| Compound | Symmetry | Theory | Remark | Result | observed |
|---|---|---|---|---|---|
| LuScCl3 | C2/m, #12 | HSEsol | - | formation energy from the elements -1.98 eV per atom | - |
| Cu3BS3 | Cmc21 | r2SCANh | - | formation energy from the elements -0.28 eV per atom | - |
| Pb2Sb2Te5 | P-3m1, #164 | r2SCAN+rVV10 | - | theoretical isolated monolayer bandgap 1.00 eV | - |
| AuCu3-type UGe3 | - | PBE | - | density ρ 10.20 g/cm³; E_hull (compound itself excluded from the hull) -123 meV/atom; energy of cohesion 4.69 eV per atom; N(E_F) 1.00 per eV per atom | density = 10.245 g/cm³ (Cu3Au type, X-ray) |
| Rb2FeO3 | Cmcm | r2SCAN+U | - | maximum local magnetic moment 3.14 Bohr magnetons; spontaneous magnetization 0.00 T; FM stabilisation energy against the most favourable competing order -105 meV per magnetic atom | - |
| double perovskite Sr2NiReO6 | - | r2SCAN | the magnetic order is undecided | maximum local magnetic moment 1.68 Bohr magnetons; spontaneous magnetization 0.29 T; unsigned degree of spin polarisation at E_F 99 %; FM stabilisation energy against the most favourable competing order 3 meV per magnetic atom | - |
| manganese(II) selenite | C2/m, #12 | r2SCAN+U | - | maximum local magnetic moment 4.21 Bohr magnetons; spontaneous magnetization 0.00 T; FM stabilisation energy against the most favourable competing order -62.2 meV per magnetic atom | MnSeO3 (Pnma): ordered moment = 4.64 μB (for Mn, 2.6 K, neutron powder diffraction) |
| alpha-mercury(I) molybdate | - | r2SCAN+U | - | formation energy from the elements -1.30 eV per atom | - |
| orthorhombic strontium monouranate | - | r2SCAN | - | net spin moment 0.00 μB per atom | - |
| Fe6SiP2 | P-62m, #189 | r2SCAN | - | cell volume per atom 11.4 Å^3/atom | - |
| LiErS2 | R-3m, #166 | rev-vdW-DF2 | - | formation energy from the elements -1.94 eV per atom | - |
| CaNiAs | P63/mmc | r2SCAN | - | cell volume per atom 19.3 Å^3/atom | - |
| wurtzite-derived BeCN2 | - | PBE | - | cell volume per atom 6.2 Å^3/atom | - |
| Hg3Au2S4 | P-1, #2 | r2SCAN+rVV10 | - | shear modulus of elasticity 5 GPa; modulus of elasticity in tension 13 GPa | - |
| KRuO3 | R-3m, #166 | r2SCAN | - | maximum local magnetic moment 1.37 Bohr magnetons; spontaneous magnetization 0.00 T; FM stabilisation energy against the most favourable competing order -188 meV per magnetic atom | - |
| Rb13Fe4O17 | P1, #1 | r2SCAN+U | the magnetic order is undecided | maximum local magnetic moment 2.34 Bohr magnetons; spontaneous magnetization 0.08 T; FM stabilisation energy against the most favourable competing order -1 meV per magnetic atom | - |
| ZrSb | P63/mmc | r2SCAN | - | formation energy from the elements -0.80 eV per atom | - |
| CuNbBr4Cl2 | P1, #1 | r2SCAN+D4 | - | density ρ 4.11 g/cm³ | - |
| Pu2RuHg | P4/mmm, #123 | PBE | - | density ρ 14.53 g/cm³; E_hull (compound itself excluded from the hull) -10 meV/atom; energy of cohesion 3.59 eV per atom; N(E_F) 2.49 per eV per atom | - |
| copper trifluoride | P6_322, #182 | PBE | - | net spin moment 0.00 μB per atom | - |
| GdAu2Ge2 | I4/mmm, #139 | r2SCAN | - | cell volume per atom 20.0 Å^3/atom | - |
| ZnTi2Se4 | Fd-3m, #227 | r2SCAN | - | cell volume per atom 21.9 Å^3/atom | - |
| Ag2HgO2 | Ibam | HSE06 | - | theoretical E_g^dir 1.37 eV; density ρ 6.97 g/cm³ | - |
| CaMo6S8 | R-3, #148 | r2SCAN | - | formation energy from the elements -1.03 eV per atom | - |